Ruddlesden–Popper Zr2Ba3O7 by DFT (PBEsol) → enthalpy of formation -3.3 eV/atom
titanium nickel tin (space group No. 38) by SevenNet-l3i5 (machine-learned potential) → enthalpy of formation -0.2 eV/atom
tantalum carbide (space group No. 156) by PET-OMAD-S (machine-learned potential) → enthalpy of formation -0.1 eV/atom [experiment: TaC (Fm-3m): formation enthalpy = -34.3 kcal/mol, or -0.744 eV/atom (298 K)]
CdNaSb (space group No. 129) by vdW-DF-cx → enthalpy of formation -0.3 eV/atom
Sn2Zn5S6Se (space group R3m) by DFT-LDA → enthalpy of formation -0.7 eV/atom
Ni3Zr5B (space group No. 193) by DFT (PBE) → enthalpy of formation -0.3 eV/atom
Pb3La (space group No. 221) by MACE-MPA-0 (machine-learned potential) → enthalpy of formation -0.5 eV/atom [experiment: formation enthalpy = -229.3 kJ/mol (300 K, direct isoperibol calorimetry)]
barium stannate (space group No. 155) by PBE+D3 (remark: doubtful: it includes the strain energy of another functional's geometry) → enthalpy of formation -1.9 eV/atom
Sc2Ca2O5 (space group No. 46) by DFT (PBE) → enthalpy of formation -3.2 eV/atom
FeScLa2O6 (space group No. 123) by DFT-LDA → enthalpy of formation -3.2 eV/atom
MoW2O9 (space group No. 164) by BLYP → enthalpy of formation -2.2 eV/atom
SnGe (space group F-43m) by DFT (PBE) → enthalpy of formation 0.0 eV/atom
Sn6Cu2Ag3Co (space group No. 164) by DFT (PBEsol) → enthalpy of formation 0.0 eV/atom
ReWS2Se2 (space group No. 160) by PBE+D3(BJ) → enthalpy of formation -0.5 eV/atom
NbSi5C3Ge3 (space group No. 156) by DFT (PBE) (remark: doubtful: it includes the strain energy of another functional's geometry) → enthalpy of formation 0.2 eV/atom
ordered In0.5Ga0.5Te (space group No. 187) by r2SCAN meta-GGA (remark: doubtful: it includes the strain energy of another functional's geometry) → enthalpy of formation -0.4 eV/atom
BaAu2PAs (space group I4mm) by DFT (PBEsol) → enthalpy of formation -0.5 eV/atom
cubic perovskite lead hafnate, initial space group: Pm-3m by DFT-LDA → enthalpy of formation -2.9 eV/atom
SrPdCdCu (space group F-43m) by SevenNet-0 (machine-learned potential) → enthalpy of formation -0.2 eV/atom
B1 gallium arsenide by DFT (PBEsol) → enthalpy of formation -0.1 eV/atom [experiment: GaAs (F-43m): formation enthalpy = -71 kJ/mol, or -0.368 eV/atom (298 K)]
PbSi4C3Ge2 (space group P3m1) by MACE-MPA-0 (machine-learned potential) → enthalpy of formation 0.1 eV/atom
La2TiVS6 (space group Fm-3m) by SevenNet-l3i5 (machine-learned potential) → enthalpy of formation -1.5 eV/atom
Mg6HgSn (space group P4/mmm) by DFT-LDA (remark: doubtful: it includes the strain energy of another functional's geometry) → enthalpy of formation -0.2 eV/atom
Co2Cu2Ag (space group No. 160) by DFT (PBE) → enthalpy of formation 0.3 eV/atom